{"formula": "ZrTi2N3", "sg": "No. 164", "case": "P3m1 order with 33% unlike pairs", "xc": "PBEsol", "calculated band gap [eV]": 0.00}
{"formula": "ordered Mg0.5Cd0.5Ga2O4", "sg": "No. 216", "case": "+2% biaxial strain in the (001) plane, other dimensions held", "xc": "HSE06@PBE", "calculated band gap [eV]": 3.34}
{"formula": "octalithium stannate (Li8SnO6)", "sg": "No. 148", "xc": "r2SCAN", "calculated band gap [eV]": 4.86}
{"formula": "Ba3SrTa2O9", "sg": "No. 194", "case": "-1.6% biaxial strain in the (10-10) plane", "xc": "PET-OMAD-S+D3(BJ) (machine-learned potential)", "volume [Å³ per atom]": 15.7, "observed": "unstrained Ba3SrTa2O9 (P63/mmc): volume 16.34 Å³/atom (diffraction)"}
{"formula": "ordered chalcopyrite zinc tin phosphide", "xc": "PBEsol", "calculated smallest direct gap [eV]": 0.811, "observed": "band gap 1.66 eV"}
{"formula": "V2MoCo9", "sg": "No. 160", "xc": "PBE", "volume [Å³ per atom]": 11.0}
{"formula": "tantalum digermanide (TaGe2)", "sg": "No. 139", "case": "on the lattice of WGe2", "xc": "PBE+SOC", "density of states within about 0.2 eV of the Fermi level [states/eV per atom]": 0.263, "mean Fermi velocity [10⁵ m/s]": 8.040}
{"formula": "aluminum nitride (AlN)", "xc": "PBE", "elastic constant C33 [GPa]": 353.9, "elastic constant C44 [GPa]": 111.0, "Poisson's ratio (Hill average)": 0.242, "Vickers hardness (empirical estimate) [GPa]": 18.18, "longitudinal speed of sound in a polycrystal [km/s]": 10.53, "transverse speed of sound in a polycrystal [km/s]": 6.143, "observed": "C33 395 GPa (wurtzite), C44 120 GPa (wurtzite, 300 K), Poisson's ratio 0.24 (ceramic, 298 K, hot-pressed), Knoop hardness 1230 kgf/mm², or 12.06 GPa (hexagonal, load 1 kgf), longitudinal speed of sound 10400 m/s (single crystal, thickness extensional mode), transverse speed of sound 6333 m/s (wurtzite)"}
{"formula": "BN", "sg": "F-43m", "xc": "r2SCAN", "volume [Å³ per atom]": 5.9, "observed": "volume 5.91 Å³/atom (diffraction)"}
{"formula": "rhombohedral indium monoselenide", "case": "+3% uniaxial strain along [0001]", "xc": "PET-OMat-S+D3(BJ) (machine-learned potential)", "energy relative to the unstrained cell [meV/atom]": 2.034, "uniaxial stress, positive in tension [GPa]": 0.695}
{"formula": "galena (lead sulfide)", "sg": "No. 225", "xc": "PBEsol", "calculated band gap [eV]": 0.20, "observed": "band gap 0.29 eV (at 4.2 K, by infrared absorption spectroscopy, on a natural sample)"}
{"formula": "Ir2NiSi6", "sg": "No. 71", "xc": "PBE", "formation energy [eV per atom]": -0.47}
{"formula": "6H-silicon carbide", "case": "started as P63mc", "xc": "r2SCAN", "volume [Å³ per atom]": 10.3, "observed": "volume 10.36 Å³/atom (6-layer polytype, diffraction)"}
{"formula": "Cs2In2Cr2O7", "sg": "No. 162", "xc": "PBE+U", "volume [Å³ per atom]": 15.2}
{"formula": "mercuric fluoride (HgF2)", "sg": "No. 225", "case": "at 5 GPa", "xc": "SevenNet-l3i5+D3(BJ) (machine-learned potential)", "volume [Å³ per atom]": 14.0, "observed": "HgF2 (Fm-3m) at ambient pressure: volume 14.17 Å³/atom (diffraction)"}
{"formula": "Pt2Ge", "sg": "No. 194", "xc": "AM05", "density of states within about 0.2 eV of the Fermi level [states/eV per atom]": 0.477}
{"formula": "tellurium (Te)", "sg": "No. 221", "case": "-1.2% biaxial strain in the (001) plane", "xc": "LDA", "remark": "doubtful", "density of states at the Fermi level [states/eV per atom]": 0.563}
{"formula": "SnHfO4", "sg": "No. 113", "xc": "r2SCAN", "remark": "doubtful: two programs disagree under PBEsol", "bulk modulus [GPa]": 221}
{"formula": "ordered Cd0.25Zn0.75Se", "sg": "No. 215", "case": "+1.6% biaxial strain in the (001) plane", "xc": "Stillinger-Weber (force field)", "energy relative to the unstrained cell [meV/atom]": 3.736, "mean in-plane stress, positive in tension [GPa]": 1.548}
{"formula": "rock-salt HfN", "sg": "Fm-3m", "xc": "LDA", "volume [Å³ per atom]": 11.1, "observed": "volume 11.53 Å³/atom (diffraction)"}
{"formula": "beta-yttrium disilicate", "sg": "No. 12", "xc": "SevenNet-l3i5 (machine-learned potential)", "volume [Å³ per atom]": 13.4, "observed": "volume 12.92 Å³/atom (280 K, diffraction)"}
{"formula": "Mg10AlAs", "sg": "No. 38", "case": "-2.4% uniaxial strain along [010]", "xc": "PBEsol", "density of states within about 0.4 eV of the Fermi level [states/eV per atom]": 0.403, "energy relative to the unstrained cell [meV/atom]": 2.660, "uniaxial stress, positive in tension [GPa]": -1.667}
{"formula": "D023 hafnium trialuminide", "sg": "No. 139", "xc": "PBEsol", "density of states within about 0.2 eV of the Fermi level [states/eV per atom]": 0.288}
{"formula": "Ru2Ni", "sg": "No. 164", "xc": "PBE", "density of states within about 0.2 eV of the Fermi level [states/eV per atom]": 1.439, "mean Fermi velocity [10⁵ m/s]": 3.564, "shear modulus (Hill average) [GPa]": 131.5, "Young's modulus (Hill average) [GPa]": 337.0, "elastic constant C11 [GPa]": 477.7, "elastic constant C12 [GPa]": 194.0}